{"formula": "Pb2(BF4)F3", "sg": "P3", "xc": "GGA-PBE", "volume [A^3/atom]": 20.3}
{"formula": "MnLaO3", "sg": "Imma", "xc": "r²SCAN+U", "mass per unit volume [g/cm³]": 6.65, "DOS at the Fermi level [per eV per atom]": 0.10, "experiment": "MnLaO3 (phase not stated): density = 6600 kg/m³ (298 K, theoretical density from lattice constants)"}
{"formula": "SrCsCl3", "sg": "R-3", "xc": "r²SCAN+rVV10", "computed bandgap [eV]": 5.72}
{"formula": "MnFeO4H2", "sg": "Fdd2", "xc": "r²SCAN+U", "signed distance to the hull of all other phases (positive above) [meV per atom]": 26}
{"formula": "Cu3O4", "sg": "Pnnm", "xc": "a learned potential, on a structure that the potential relaxed and DFT didn't", "mean atomic volume of the structure optimised with a machine-learned potential and not with DFT [A^3/atom]": 11.17, "MLFF formation energy E_form of the MLFF-optimised structure without DFT re-optimisation [eV/atom]": -0.535, "ΔE_MLIP vs. competing phases (MLIP-relaxed, not DFT-relaxed) [meV per atom]": 128}
{"formula": "CoCeF6", "sg": "R-3", "xc": "r²SCAN+U", "shear modulus [GPa]": 15.6, "Young's modulus [GPa]": 30}
{"formula": "Fe2O3", "sg": "Cc", "xc": "r²SCAN+U", "volume [A^3/atom]": 15.2, "experiment": "Fe2O3 (R-3c): volume = 10.09 Å³/atom (diffraction)"}
{"formula": "OsSi4As3P", "sg": "P1", "xc": "DD-r²SCANH with spin-orbit coupling", "computed bandgap [eV]": 1.74}